DFT results

- orthorhombic ordered Hf0.5Zr0.5N in Pmmn, biaxially strained by -1% in the (001) plane: r²SCAN mean atomic volume 11.6 Å³/atom
- orthorhombic potassium tantalum niobium oxide (K3TaNb2O9) in Amm2: PBEsol mean atomic volume 12.8 Å³/atom
- Pr3InC in Pm-3m: PBE mean atomic volume 25.7 Å³/atom
- trigonal indium gallium aluminum arsenide (In2Ga3AlAs6) in P3m1, biaxially strained by +1% in the (0001) plane: PBEsol mean atomic volume 24.9 Å³/atom
- rhombohedral strontium titanium nickel antimonide (SrTiNi2Sb2) in R3m: vdW-DF-cx mean atomic volume 21.0 Å³/atom
- monoclinic hafnium titanium vanadium oxide (Hf2TiVO8) in Cm, -1.5% strain applied along the [001] axis: CHGNet 0.3.0+D3(BJ) (machine-learned potential) mean atomic volume 13.2 Å³/atom
- CaMgFeH6 in F-43m, -1.5% biaxial strain in the (110) plane: LDA mean atomic volume 7.7 Å³/atom
- InGaAsSb in R3m, +1% biaxial strain in the (0001) plane: PBE mean atomic volume 30.8 Å³/atom
- tetragonal ordered Cs0.5Rb0.5Cl0.75Br0.25 in P4mm, biaxially strained by +0.8% in the (100) plane: PET-MAD-S 1.6 (machine-learned potential) mean atomic volume 34.6 Å³/atom
- In2Si2O7 in C2/m: PBE mean atomic volume 12.5 Å³/atom; vs observed: volume 11.89 Å³/atom (300 K, diffraction)
- trigonal HfNb2CN2 in P3m1, biaxially strained by +2% in the (11-20) plane: PET-OMat-S (machine-learned potential) mean atomic volume 11.7 Å³/atom
- NbMoS3Se in P3m1, -1% uniaxial strain along [1-100]: GFN1-xTB (tight binding) mean atomic volume 17.2 Å³/atom